Q: What does r2SCAN+rVV10 give for WSnHfSe6 (P-1, No. 2)?
A: The energy of formation is -0.81 eV per atom.

Task: estimate the DFT-r2SCAN result for the (0 0 1) face of V2NbCaN5 (Cmcm, No. 63).
Answer: surface energy 1.07 J/m²

Task: estimate the r2SCAN+rVV10 result for Ti3MnSe6S2 (C2/m, No. 12).
Answer: net moment 0.00 μB per atom

Q: What does DFT-r2SCAN give for MgCuAs (Pnma)?
A: The density is 5.56 g/cm³, the energy above competing phases is 15 meV/atom, the cohesive energy is 3.26 eV/atom and the states at Fermi level is 0.01 per eV per atom.

Q: What does r2SCAN+U+rVV10 give for Fe2(SO4)2(OH)2·7H2O (P1, No. 1)?
A: The energy of formation is -1.27 eV per atom.

Task: estimate the r2SCAN+U+rVV10 result for MnRhO5Se (Pc, No. 7).
Answer: energy of formation -1.22 eV per atom

Q: What does DFT-r2SCAN give for TaZr2N3 (P6_3/mmc, No. 194)?
A: The density is 9.76 g/cm³, the energy above competing phases is 89 meV/atom, the cohesive energy is 7.28 eV/atom and the states at Fermi level is 0.20 per eV per atom.

Task: estimate the DFT-PBEsol result for the (1 5 0) face of FeLuGe2 (Cmcm, No. 63) (non-spin-polarized).
Answer: surface energy 1.17 J/m²

Task: estimate the DD-r2SCANH with spin-orbit coupling result for GaBiO3 (Pnma, No. 62).
Answer: calculated band gap 3.69 eV

Q: What does DFT-r2SCAN give for the (2 1 0) face of AgCs3O (Pm-3m, No. 221)?
A: The surface energy is 0.16 J/m².

Task: estimate the DFT-HSE06 result for Ga3As2P (Imm2).
Answer: calculated least direct gap 1.71 eV, density 4.90 g/cm³ and energy above competing phases 6 meV/atom

Task: estimate the r2SCAN+rVV10 result for Ti5Te6 (R-3) (remark: the magnetic order is undecided).
Answer: net moment 0.35 μB per atom

Q: What does the learned potential PET-MAD, at its own relaxed structure and not DFT's give for ZnLa2O4 (Cmce, No. 64)?
A: The volume in a learned potential, at its own relaxed structure is 13.96 Å³ per atom, the formation energy in a learned potential, at its own relaxed structures is -3.043 eV per atom and the energy above rivals in a learned potential, at its own relaxed structures is 67 meV per atom.

Q: What does r2SCAN+U give for HTB-FeF3 (Cmcm)?
A: The spin polarisation of a current along its best direction is 0.00 %, the largest altermagnetic splitting is 0.00 eV, the mean altermagnetic splitting is 0.000 eV and the lead of the best altermagnetic order over the best other is -0.1 meV per magnetic atom.

Q: What does r2SCAN+rVV10 give for Sn3PtO5 (Cm, No. 8)?
A: The net moment is 0.00 μB per atom.

Task: estimate the DFT-HSE06 result for NaTcO(AsO4) (Pna21).
Answer: calculated band gap 2.97 eV

Q: What does DFT-r2SCAN give for WAlO4 (P-1, No. 2)?
A: The volume is 9.8 Å³ per atom.
In experiments on WAlO4 (C2/m), the volume is 9.78 Å³/atom (diffraction).

Task: estimate the DFT-r2SCAN result for Zr2CaBaO6 (Imm2, No. 44).
Answer: energy of formation -3.55 eV per atom

Q: What does DFT-r2SCAN give for SnMn2Ge (Cmcm, No. 63)?
A: The calculated band gap is 0.00 eV.

Task: estimate the DFT-r2SCAN result for Re2Mo6WC9 (P-6m2, No. 187).
Answer: energy of formation -0.12 eV per atom

Q: What does r2SCAN+U give for Ti2Pd3Mg2O12 (C2/m, No. 12)?
A: The net moment is 0.00 μB per atom.

Task: estimate the DFT-r2SCAN result for MnFeIr4Al2 (P4/mmm).
Answer: energy of formation -0.70 eV per atom

Task: estimate the PBEsol+DMFT at 600 K with a fixed double counting, paramagnetic result for ScCrC2 (P63/mmc) (double counting: fixed, bands: pbesol, kelvin: 600).
Answer: paramagnet's gap by DMFT 0.0 eV, mass enhancement by DMFT 1.34, electronic heat capacity coefficient γ by DMFT, per formula unit 5.6 mJ/(mol K²), paramagnet's largest lasting local moment along one axis by DMFT 0.35 μB and largest instantaneous local moment along one axis by DMFT 1.96 μB

Task: estimate the r2SCAN+rVV10 result for GeSb2Se7 (R-3m, No. 166) (remark: the magnetic order is undecided).
Answer: net moment 0.00 μB per atom

Task: estimate the DFT-r2SCAN result for Ga2HfO3 (I4/mmm).
Answer: calculated band gap 0.00 eV

Task: estimate the r2SCAN+U result for TiV2O4 (P2/m).
Answer: energy of formation -2.60 eV per atom

Task: estimate the r2SCAN+rVV10 result for RbLiMnTe2 (I-4m2).
Answer: shear modulus 13 GPa and Young's modulus 34 GPa

Task: estimate the r2SCAN+rVV10 result for chalcopyrite GaInAs2.
Answer: net moment 0.00 μB per atom

Q: What does r2SCAN+U fit to orders, Monte Carlo give for Cs3Fe3Os4O16 (P-43m) (transition: Curie)?
A: The Curie temperature by the fit to orders is 663 K.

Task: estimate the DFT-r2SCAN result for In2GdO4 (C2/m, No. 12).
Answer: net moment 0.00 μB per atom

Q: What does DFT-r2SCAN give for Ni3EuN3 (R-3, No. 148) (remark: the magnetic order is undecided)?
A: The net moment is 0.52 μB per atom.

Task: estimate the DFT-r2SCAN result for Ba4IrO8 (P2_1/m, No. 11).
Answer: largest atomic moment 1.13 μB, magnetisation 0.00 T and lead of parallel spins over the best other order -19.4 meV per magnetic atom